First-principles data

Cs<sub>2</sub>NaSbF<sub>6</sub> (Fm-3m) | r2SCAN | formation energy from the elements: -2.80 eV/atom
natroxalate (sodium ethanedioate) | HSE06 | volume: 12.0 Å^3/atom [experiment: volume = 11.92 Å³/atom (295 K, diffraction)]
molybdic anhydride (MoO<sub>3</sub>) (P6<sub>3</sub>) | HSE06 | magnetic moment: 0.00 Bohr magnetons per atom
CaBe(CO<sub>3</sub>)<sub>2</sub> (I-42d) | r2SCAN | theoretical band-gap energy: 5.69 eV
BaMgTaN3 (Imm2) | r2SCAN | formation energy from the elements: -1.29 eV/atom
Mn<sub>2</sub>FeTaO<sub>6</sub> (R3) | r2SCAN, an upper bound | E<sub>nonpolar</sub> − E<sub>polar</sub>: 31.9 meV per atom | energy barrier for polarization reversal: 33.4 meV per atom
BaZnS<sub>2</sub> (Pnma) | PBEsol | formation energy from the elements: -1.47 eV/atom
Ni3Be4 (R-3) | PBEsol | calculated density: 5.88 g cm⁻³ | D(E<sub>F</sub>): 0.41 per eV per atom
Nb<sub>3</sub>SeBr<sub>5</sub> (P-1), spin-restricted | r2SCAN+D4 | volume: 25.5 Å^3/atom
Cs<sub>2</sub>OsBrClF<sub>4</sub> (Fmm2) | r2SCAN+rVV10 | volume: 22.9 Å^3/atom
LaSeCl (P-62m) | PBE | calculated density: 5.51 g cm⁻³ | cohesive energy: 4.97 eV/atom
MnB2O4 (I-4), double counting: following, kelvin: 600 | PBEsol+DMFT at 600 K, paramagnetic | PM-phase electronic gap within DMFT: 6.3 eV | largest long-lived local moment of the paramagnet along a single axis from dynamical mean-field theory: 4.9 μ_B | highest DMFT-calculated instantaneous local moment along the quantization axis: 4.88 μ_B
CaHgO<sub>2</sub> (R-3m) | r2SCAN | calculated density: 6.56 g cm⁻³ | energy above the lowest-energy combination of other phases: -110 meV per atom | cohesive energy: 3.98 eV/atom
orthorhombic YbFO | r2SCAN+U (remark: the magnetic order is undecided) | maximum local magnetic moment: 3.94 μ_B | μ_0M_s: 0.21 T | energy change from FM to the most stable non-FM ordering: -102 meV per magnetic atom [experiment: saturation magnetisation = 0.0143 T (orthorhombically distorted perovskite)]
SrPa<sub>2</sub>O<sub>6</sub> (P-3m1) | r2SCAN | magnetic moment: 0.00 Bohr magnetons per atom
TcMn6Ir6 (Pmmm) | r2SCAN | magnetic moment: 0.00 Bohr magnetons per atom